Simulation summary

Task: estimate the PET-OMat-S (machine-learned potential) result for AlFeLa2O6 [#148].
Answer: modulus of rigidity (Hill average) 89.42 GPa, modulus of elasticity (Hill average) 181.8 GPa, elastic constant C11 178.9 GPa, elastic constant C12 4.43 GPa, elastic constant C13 -4.20 GPa and elastic constant C33 215.4 GPa

Q: What does PBEsol give for polar orthorhombic zirconia?
A: The modulus of rigidity (Hill average) is 104.6 GPa, the modulus of elasticity (Hill average) is 269.0 GPa, the energy relative to the rutile phase is -58.63 meV atom⁻¹, the ν (Hill average) is 0.286 and the isotropic aggregate VP is 7.582 km s⁻¹.
Measurements on ZrO2 (monoclinic, P21/c) find a shear modulus of 96 GPa (polycrystal, 298 K). Measurements on ZrO2 (phase not stated) find a Young's modulus of 200 GPa (structural ceramic), a Poisson's ratio of 0.31 (298 K) and a longitudinal speed of sound of 7020 m/s (ceramic, sample density 5.70 g/cm3).

Task: estimate the PET-OMat-S (machine-learned potential) result for MnVAsSb [P3m1].
Answer: modulus of rigidity (Hill average) 37.45 GPa, modulus of elasticity (Hill average) 94.79 GPa, elastic constant C11 85.84 GPa, elastic constant C12 39.08 GPa, elastic constant C13 74.18 GPa and elastic constant C33 132.1 GPa

Q: What does PBEsol give for GaAl2Bi3 [P3m1]?
A: The modulus of rigidity (Hill average) is 21.89 GPa, the modulus of elasticity (Hill average) is 56.13 GPa, the elastic constant C11 is 76.19 GPa, the elastic constant C12 is 27.94 GPa, the elastic constant C13 is 24.40 GPa and the elastic constant C33 is 80.17 GPa.

Q: What does MACE-MPA-0 (machine-learned potential) give for ZrHf3Si4 [Pc]?
A: The modulus of rigidity (Hill average) is 104.4 GPa, the modulus of elasticity (Hill average) is 256.7 GPa, the highest Γ-point phonon frequency of the simulation cell is 369.1 1/cm, the energy relative to the Cmc21 ordering with 40% unlike pairs is -0.283 meV atom⁻¹, the ν (Hill average) is 0.229 and the isotropic aggregate VP is 5.765 km s⁻¹.

Task: estimate the PET-OMat-S (machine-learned potential) result for InAlAsP [Pmm2].
Answer: modulus of rigidity (Hill average) 34.38 GPa and modulus of elasticity (Hill average) 87.33 GPa

Task: estimate the Stillinger-Weber (force field) result for Cd5S3Se2 [I-4m2].
Answer: modulus of rigidity (Hill average) 36.92 GPa, modulus of elasticity (Hill average) 91.36 GPa, elastic constant C11 109.8 GPa, elastic constant C12 26.47 GPa, elastic constant C13 37.47 GPa and elastic constant C33 98.99 GPa

Task: estimate the PET-OMat-S (machine-learned potential) result for Hg3S2Se [I-4m2].
Answer: modulus of rigidity (Hill average) 16.04 GPa, modulus of elasticity (Hill average) 43.15 GPa, elastic constant C11 74.38 GPa, elastic constant C12 24.18 GPa, elastic constant C13 40.48 GPa and elastic constant C33 57.88 GPa

Q: What does PET-OMat-S (machine-learned potential) give for Na2BaNBr [P4/mmm] (on the lattice of Na2BaNI)?
A: The modulus of rigidity (Hill average) is 15.50 GPa, the modulus of elasticity (Hill average) is 37.14 GPa, the elastic constant C11 is 35.87 GPa, the elastic constant C12 is 6.71 GPa, the elastic constant C13 is 14.12 GPa and the elastic constant C33 is 46.90 GPa.

Q: What does PBEsol+D3 give for aluminum nitride (AlN) [#194]?
A: The modulus of rigidity (Hill average) is 194.0 GPa, the modulus of elasticity (Hill average) is 461.6 GPa, the energy difference ΔE vs. the rock salt (B1) structure is 196.2 meV atom⁻¹, the ν (Hill average) is 0.190 and the isotropic aggregate VP is 11.22 km s⁻¹.
Experiment gives AlN (P63mc) a shear modulus of 130.8 GPa, a Poisson's ratio of 0.25 (ceramic, 298 K) and a longitudinal speed of sound of 10.92 km/s (single crystal, average of measured single-crystal elastic constants). Experiment gives AlN (hexagonal, P63mc) a Young's modulus of 308 GPa (ceramic).

Q: What does PBEsol give for hexagonal diamond Sn [P63/mmc]?
A: The modulus of rigidity (Hill average) is 22.71 GPa, the modulus of elasticity (Hill average) is 57.76 GPa, the elastic constant C11 is 75.45 GPa, the elastic constant C12 is 29.44 GPa, the elastic constant C13 is 20.33 GPa and the elastic constant C33 is 88.32 GPa.
Experiment gives Sn (I41/amd) a Young's modulus of 45 GPa (approximate). Experiment gives Sn (tetragonal, I41/amd) a shear modulus of 18.4 GPa.

Q: What does SevenNet-l3i5+D3(BJ) (machine-learned potential) give for BiScO4 [#82]?
A: The modulus of rigidity (Hill average) is 6.10 GPa, the modulus of elasticity (Hill average) is 15.19 GPa, the elastic constant C11 is 19.94 GPa, the elastic constant C12 is 1.51 GPa, the elastic constant C13 is 7.49 GPa and the elastic constant C33 is 17.16 GPa.

Q: What does MACE-MPA-0 (machine-learned potential) give for RuNbO4 [Cmmm]?
A: The modulus of rigidity (Hill average) is 58.82 GPa, the modulus of elasticity (Hill average) is 160.9 GPa, the ν (Hill average) is 0.368, the isotropic aggregate VP is 6.782 km s⁻¹, the transverse sound velocity vt of the polycrystalline aggregate is 3.100 km s⁻¹ and the Debye characteristic temperature from elastic data is 458.7 K.

Task: estimate the PET-OMAD-S (machine-learned potential) result for B4AsPN2 [#111].
Answer: modulus of rigidity (Hill average) 161.3 GPa, modulus of elasticity (Hill average) 385.5 GPa, elastic constant C11 369.3 GPa, elastic constant C12 110.6 GPa, elastic constant C13 131.4 GPa and elastic constant C33 418.6 GPa

Q: What does PET-OMAD-S (machine-learned potential) give for ordered Sc0.5In0.5N [#123]?
A: The modulus of rigidity (Hill average) is 116.4 GPa, the modulus of elasticity (Hill average) is 287.7 GPa, the elastic constant C11 is 368.7 GPa, the elastic constant C12 is 71.31 GPa, the elastic constant C13 is 116.2 GPa and the elastic constant C33 is 292.1 GPa.

Task: estimate the r²SCAN result for Be2C [Fm-3m].
Answer: modulus of rigidity (Hill average) 238.7 GPa, modulus of elasticity (Hill average) 515.0 GPa, elastic constant C11 597.6 GPa, elastic constant C12 6.98 GPa and elastic constant C44 206.9 GPa
In the lab, it shows a Young's modulus of 314.4 GPa (CaF2 type).

Task: estimate the PET-OMat-S (machine-learned potential) result for ordered Ta0.25Nb0.75N [#12].
Answer: modulus of rigidity (Hill average) 93.04 GPa, modulus of elasticity (Hill average) 251.9 GPa, ν (Hill average) 0.354, isotropic aggregate VP 6.511 km s⁻¹, transverse sound velocity vt of the polycrystalline aggregate 3.098 km s⁻¹ and Debye characteristic temperature from elastic data 465.9 K

Task: estimate the PET-MAD-S 1.6 (machine-learned potential) result for GaInNAs [#160].
Answer: modulus of rigidity (Hill average) 44.41 GPa, modulus of elasticity (Hill average) 114.3 GPa, elastic constant C11 160.0 GPa, elastic constant C12 53.69 GPa, elastic constant C13 48.19 GPa and elastic constant C33 186.0 GPa

Q: What does PET-MAD-S 1.6 (machine-learned potential) give for Nb3Al3C5 [P63/mmc]?
A: The modulus of rigidity (Hill average) is 135.0 GPa, the modulus of elasticity (Hill average) is 333.1 GPa, the elastic constant C11 is 402.5 GPa, the elastic constant C12 is 162.0 GPa, the elastic constant C13 is 114.6 GPa and the elastic constant C33 is 313.3 GPa.

Q: What does LDA give for tetragonal rutile tin dioxide?
A: The modulus of rigidity (Hill average) is 91.60 GPa, the modulus of elasticity (Hill average) is 239.5 GPa, the elastic constant C11 is 246.8 GPa, the elastic constant C12 is 180.1 GPa, the elastic constant C13 is 154.8 GPa and the elastic constant C33 is 428.5 GPa.
Experiment gives SnO2 (P42/mnm) a shear modulus of 98 GPa (polycrystal, 293 K), a Young's modulus of 233 GPa, a C11 of 261.7 GPa (single crystal), a C12 of 177.2 GPa (cassiterite (rutile structure), 298 K), a C13 of 155.5 GPa (cassiterite (rutile structure), 298 K) and a C33 of 449 GPa (single crystal, ultrasonic pulse superposition).

Q: What does PET-OMat-S (machine-learned potential) give for AgCuPt [P3m1]?
A: The modulus of rigidity (Hill average) is 53.41 GPa, the modulus of elasticity (Hill average) is 143.3 GPa, the elastic constant C11 is 254.4 GPa, the elastic constant C12 is 114.6 GPa, the elastic constant C13 is 97.05 GPa and the elastic constant C33 is 234.1 GPa.

Q: What does PET-OMat-S (machine-learned potential) give for Mo4W2TaAl [#166]?
A: The modulus of rigidity (Hill average) is 85.14 GPa, the modulus of elasticity (Hill average) is 227.4 GPa, the elastic constant C11 is 355.7 GPa, the elastic constant C12 is 175.8 GPa, the elastic constant C13 is 161.0 GPa and the elastic constant C33 is 365.9 GPa.

Q: What does MACE-MPA-0 (machine-learned potential) give for Al3Ga2ScN6 [#156]?
A: The modulus of rigidity (Hill average) is 80.13 GPa, the modulus of elasticity (Hill average) is 206.8 GPa, the elastic constant C11 is 304.5 GPa, the elastic constant C12 is 108.7 GPa, the elastic constant C13 is 87.69 GPa and the elastic constant C33 is 303.0 GPa.

Task: estimate the PET-MAD-S 1.6 (machine-learned potential) result for Al2InSb3 [#156].
Answer: modulus of rigidity (Hill average) 23.68 GPa, modulus of elasticity (Hill average) 60.98 GPa, elastic constant C11 84.12 GPa, elastic constant C12 31.93 GPa, elastic constant C13 26.50 GPa and elastic constant C33 92.48 GPa